Calculated properties

1. ilmenite nickel titanium trioxide [R-3]: r²SCAN elastic shear modulus 92 GPa, elastic modulus 239 GPa
2. CoW₂TaB₃ (130) surface [Cmcm]: r²SCAN vacuum work function 4.78 eV
3. AlPtNb [F-43m], temperature: 300, doping: 20: r²SCAN complexity factor N_v*K* at an electron doping level of 10²⁰ cm⁻³ and T = 300 K 3.3, n-type power factor anisotropy at room temperature (best-axis peak over worst-axis value at the same doping) 1.0, complexity factor (p-type, 10²⁰ carriers/cm³, 300 K) 7.1, thermoelectric power factor (PF) anisotropy ratio, best/worst axis, with hole doping optimised for the best axis (T = 300 K) 1.0
4. Ca5Zn7Mo6O30 [P1]: r²SCAN elastic shear modulus 31 GPa, elastic modulus 80 GPa
5. CuCa₁₆Ba₇Br₄₈ [Cm]: r2SCAN0 density 3.46 g cm⁻³, energy relative to competing phases 39 meV/atom
6. PtNi₂Co [P4/mmm]: r²SCAN volume 12.0 Å^3/atom
7. ordered Sn₀.₂₅Ge₀.₇₅Te [R3m]: r2SCAN+rVV10 compression modulus 34 GPa [observed: Sn0.25Ge0.75Te (alloy, R3m): bulk modulus = 34 GPa (resonant ultrasound spectroscopy at room temperature)]
8. PdAlGeIrTe₂ [P2₁/c]: r2SCAN+rVV10 magnetic moment per atom 0.00 Bohr magnetons per atom
9. MgCaGe₃ (310) surface [Pm-3n]: r²SCAN (remark: perhaps lowered by a distortion) γ_surf 0.42 J/m2
10. BaLa12Sn2TcO24 [R-3]: r²SCAN density 6.09 g cm⁻³, energy relative to competing phases 109 meV/atom, cohesive energy E_c 6.45 eV/atom
11. Mg2PdCu [Fm-3m], (110) surface, sites: 1: RPA, on RPBE's structures RPA adsorption energy of H -0.27 eV
12. bismuthinite (bismuth sulphide): r²SCAN density 6.55 g cm⁻³, energy relative to competing phases -82 meV/atom, cohesive energy E_c 3.11 eV/atom [observed: density = 6.78 g/cm³ (bismuthinite, natural mineral), cohesive energy = 2.8889 eV per atom (298 K, standard enthalpy of atomisation)]
13. Ga₄InRh₄Li [P4/m]: r2SCAN+rVV10 magnetic moment per atom 0.00 Bohr magnetons per atom
14. VSbO5 [Pnma]: r2SCAN+U volume 13.9 Å^3/atom
15. Bi₁₅TlO₈F₃₂ [P1]: G0W0 with spin-orbit coupling calculated band gap 4.70 eV
16. Zn₂Ta₂N (01-11) surface [P-3m1]: r²SCAN γ_surf 1.52 J/m2